DFT results

| Crystal | Space group | System | Theory | Remark | Result | measured |
|---|---|---|---|---|---|---|
| BaIrO2 | Cmcm, orthorhombic | +2% biaxial strain parallel to (010) | MGGAC | - | DOS within ~0.2 eV of EF 0.419 states/eV per atom | - |
| chalcopyrite AgAlS2 | I-42d, tetragonal | strained +1.5% in shear between [110] and [001] | DFT-PBEsol | - | direction-averaged hole mass mh (harmonic mean) 0.695 m_e; strain energy 0.373 meV atom⁻¹; tangential stress 0.380 GPa | - |
| Fr2CuCl5 | P4/mmm, tetragonal | +1.5% biaxial strain parallel to (001) | MS0 | doubtful: the k-mesh, or the interpolation on it, may be too coarse | maximum atom-resolved spin moment 0.608 μ_B | - |
| CoAg3Cu2 | C2/m | spins parallel | DFT-PBEsol | - | cell volume per atom 14 Å3/atom | - |
| InGa3P2Sb2 | Cmm2, orthorhombic | - | B3PW91 | - | calculated band gap Eg 0.8 eV | - |
| TaCo3Al2 | P4/mmm, tetragonal | - | DFT-r2SCAN | doubtful: two programs disagree under PBEsol | k (589 nm) 2.859 | - |
| UWN4 | P4/mmm | - | DFT-r2SCAN | - | a-axis length 3.596 angstrom; c lattice constant 5.064 angstrom; crystal density 12.12 g/cm³; mean nearest-neighbour (NN) spacing 2.174 angstrom; shortest N nearest-neighbour distance 2.162 angstrom; maximum first-shell N–neighbour separation r_max 2.664 angstrom | - |
| BaGa2HfO6 | R-3, rhombohedral | - | DFT-r2SCAN | - | average electron effective mass 0.43 m_e | - |
| Hf3B4 | Immm, orthorhombic | pressure: 15 GPa | DFT-r2SCAN | - | maximum first-shell Hf–neighbour separation r_max 2.681 angstrom; ΔV/V0 -5.894 % | - |
| In4SnC2Se | P-6m2 | - | DFT (LDA) | - | cell volume per atom 19 Å3/atom | - |
| Kr | P63/mmc, hexagonal | - | HSE06+D3 | - | calculated band gap Eg 8.6 eV | Kr (Fm-3m): band gap = 11.59 eV |
| CO2 | P42/mnm, tetragonal | pressure: 1.5 GPa | HSE06+D3 | doubtful: two programs disagree under rVV10 | ΔV/V0 -12.71 % | - |